First-principles data

PBE0 gives NaSnP (sodium tin phosphide) [P6<sub>3</sub>mc] a theoretical minimum vertical band gap of 2.839 eV. DFT (PBE) predicts that Hf3GeO8 [Amm2] has a density of 9.094 g cm⁻³, a lattice parameter a of 3.607 angstrom, a b of 6.945 angstrom and a unit-cell parameter c of 10.73 angstrom. DFT (PBE) predicts that L12 Pt<sub>3</sub>Zn has an enthalpy of formation of -0.32 eV per atom. DFT (PBE) gives V<sub>3</sub>CrO<sub>8</sub> (vanadium chromium oxide) [Immm] an enthalpy of formation of -2.27 eV per atom. DFT (PBE) predicts that HfNbN<sub>2</sub> (hafnium niobium nitride) [P3m1] (remark: doubtful) has an avg. NN distance at the Hf site (4 neighbors) of 2.087 angstrom. DFT (PBEsol) gives Pb2CdSn3Te6 [P4/mmm] (+0.5% uniaxial strain along [110]) an E<sub>strained</sub> − E<sub>unstrained</sub> of 0.128 meV per atom and a uniaxial stress (+ tensile, − compressive) of 0.551 GPa. DFT (PBEsol) predicts that stishovite (SiO<sub>2</sub>) [P4<sub>2</sub>/mnm] ([100] axis strained uniaxially by -1.5%) has an E<sub>strained</sub> − E<sub>unstrained</sub> of 1.885 meV per atom and a uniaxial stress (+ tensile, − compressive) of -4.777 GPa. r²SCAN+D3(BJ) gives GaInAsSb [R3m] a density of states within about 0.2 eV of the Fermi energy of 0.068 states/eV per atom. BLYP gives Fe<sub>5</sub>NiSnGe (iron nickel tin germanide) [Amm2] (remark: doubtful: it includes the strain energy of another functional's geometry) an enthalpy of formation of 0.16 eV per atom. DFT (PBE) predicts that TaNbCo6 [P-6m2] (+0.75% uniaxial strain along [11-20]) has a volume of 12.0 A^3/atom. DFT (r2SCAN) predicts that Cd<sub>2</sub>TiSnO<sub>6</sub> (cadmium titanium tin oxide) [R3] (+2% biaxial strain parallel to (0001)) has a conduction-band effective mass of 0.35 m0. DFT (PBEsol) predicts that T1-phase NaNbO3 [Cmcm] has a theoretical band-gap energy of 1.79 eV. Measurements on NaNbO3 (Pbcm) find a band gap of 3.48 eV. PBE+U predicts that Sn2MnNaF11 [C2/m, #12] has a lattice parameter a of 9.255 angstrom, a b of 6.847 angstrom, a unit-cell parameter c of 7.854 angstrom and an angle between the a and c axes of the conventional cell of 115.8 degrees. RPBE predicts that PdAgCuIn [P3m1] has a density of states within about 0.2 eV of the Fermi energy of 0.352 states/eV per atom. DFT (PBE) gives Mg<sub>2</sub>ZnO<sub>3</sub> (magnesium zinc oxide) [P-6m2] (+2.4% [1-100] uniaxial strain, lateral dimensions fixed) (remark: without LO-TO splitting) an ω<sub>max</sub>(Γ) of 566 1/cm. DFT (PBEsol) gives BaSrTi<sub>2</sub>O<sub>6</sub> (barium strontium titanium oxide) [I4mm] (-2% biaxial strain parallel to (100)) a theoretical band-gap energy of 1.73 eV. As measured, Ba0.5Sr0.5TiO3 (alloy, Pm-3m) has an optical gap of 3.96 eV (film). GW (G0W0 from PBE) gives InGaN<sub>2</sub> (indium gallium nitride) [P-4m2] (under biaxial strain of +1% in the (001) plane, other dimensions fixed) a theoretical band-gap energy of 0.81 eV. Measurements on In0.5Ga0.5N (alloy, wurtzite, P63mc) find a band gap of 1.75 eV (film, 295 K, optical absorption). PET-OMAD-S (machine-learned potential) gives NaYBi<sub>6</sub> intermetallic [P4/mmm] (remark: without LO-TO splitting) an ω<sub>max</sub>(Γ) of 136 1/cm. PET-MAD-S 1.6+D3(BJ) (machine-learned potential) predicts that In<sub>2</sub>Ag<sub>2</sub>SeTe<sub>3</sub> [C2] (-2.4% biaxial strain parallel to (001)) has a volume of 31.3 A^3/atom. MACE-MPA-0 (machine-learned potential) gives Mo<sub>3</sub>Ni intermetallic [Pm-3m] an incompressibility of 254 GPa. DFT (LDA) predicts that AgInSb2 [P-6m2] has a frequency of the lowest Γ-point optical mode (negative values denote imaginary frequencies) of 38.14 1/cm. DFT (LDA) predicts that SrZrZn4Si4 [P4mm] (remark: doubtful) has a density of states within about 0.2 eV of the Fermi energy of 0.302 states/eV per atom. DFT (r2SCAN) predicts that ZrNbTi<sub>2</sub>Si<sub>4</sub> (zirconium niobium titanium silicide) [Pmm2] has a volume of 16.0 A^3/atom. DFT (PBE) predicts that CuAg<sub>3</sub>O<sub>2</sub> (copper silver oxide) [R-3m] has a volume of 17.2 A^3/atom.